Calculated properties

We ran PBEsol on Ba3SrSi4N8 in Cm and found that its formation energy is -1.29 eV/atom. We ran r2SCAN on PbSbAsO6 in P-31c (remark: doubtful: it includes the strain energy of another functional's geometry) and found that its formation energy is -1.52 eV/atom. We ran LDA on B20 RhGe (remark: doubtful: it includes the strain energy of another functional's geometry) and found that its formation energy is -0.54 eV/atom. Experiment gives RhGe (Pnma) a formation enthalpy of -110 kJ/mol (by direct synthesis calorimetry). When In3PAsSb in P3m1 is calculated with PBE, the formation energy is -0.16 eV/atom.